Calculated properties

DFT-LDA gives diamond cubic Si a highest Γ-point phonon frequency of the simulation cell of 520.5 cm-1.
DFT (PBE) gives Bi substituting for Si (site 3 of 3) in Si3Ge3N8 (Pm) (1 in 6) (remark: doubtful) a total spin magnetic moment of the cell of 0.499 Bohr magnetons and a maximum local spin moment of 0.093 Bohr magnetons.
revPBE predicts that the (001) surface of MnP-type NiSi (Pnma) (8.3 Å film) (remark: doubtful: it includes the strain energy of another functional's geometry) has a surface energy γ of 1.8 J m-2.
PET-OMat-S (machine-learned potential) predicts that Th3Ge2(101) (P4/mbm, no. 127) (film thickness 5.5 Å) has a surface energy γ of 1.3 J m-2.
PET-OMat-S+D3(BJ) (machine-learned potential) gives an isolated sheet of ZrSnN2Cl2 (C2/m, no. 12) (2L) a cleavage energy of 0.2 J m-2.
DFT (PBE) gives L10 PtZn a lattice parameter a of 2.875 Å and a lattice constant c of 3.538 Å. In experiments on PtZn (P4/mmm), a = 2.864, c = 3.51 Å (diffraction).
revPBE+D3(BJ) gives the (001) surface of Au (Fm-3m) (10.3 Å film) a DOS near EF (about ±0.2 eV) of 0.276 states/eV per atom.
PET-MAD-S 1.6 (machine-learned potential) gives Zr3N2(0001) (R-3c, no. 167) (film thickness 10.4 Å) a surface energy γ of 2.6 J m-2.